Pb2HfTiO6 (I4mm) | hybrid DFT (HSE06) | calculated direct band gap: 3.87 eV | calculated band gap including spin-orbit coupling: 3.13 eV
LaMgI5 (Cmcm) | hybrid DFT (HSE06) | calculated direct band gap: 2.77 eV
monoclinic CaV3O8 (P21/m) | r²SCANh | calculated direct band gap: 0.67 eV | density ρ: 3.56 g/cm³ | E_hull (compound itself excluded from the hull): 26 meV/atom
rhombohedral TlLaTe2 (R-3m) | hybrid DFT (HSE06) | calculated direct band gap: 2.19 eV | calculated band gap including spin-orbit coupling: 1.24 eV
germanium (Ge) | DFT (r2SCAN) | calculated direct band gap: 0.37 eV
rhombohedral Zn3InGaO6 (R3m) | hybrid DFT (HSE06) | calculated direct band gap: 2.80 eV | calculated band gap including spin-orbit coupling: 2.79 eV [experiment: Zn3InGaO6 (amorphous): optical gap 2.95 eV (298 K, nominal target composition, film Zn content differs, Tauc plot)]
orthorhombic magnesium germanium nitride | hybrid DFT (HSE06) | calculated direct band gap: 4.11 eV | calculated band gap including spin-orbit coupling: 4.11 eV [experiment: MgGeN2 (Pna21): band gap 4.28 eV (film, optical transmittance)]
Ga3SiCN3 (P3m1) | hybrid DFT (HSE06) | calculated direct band gap: 3.52 eV | calculated band gap including spin-orbit coupling: 3.52 eV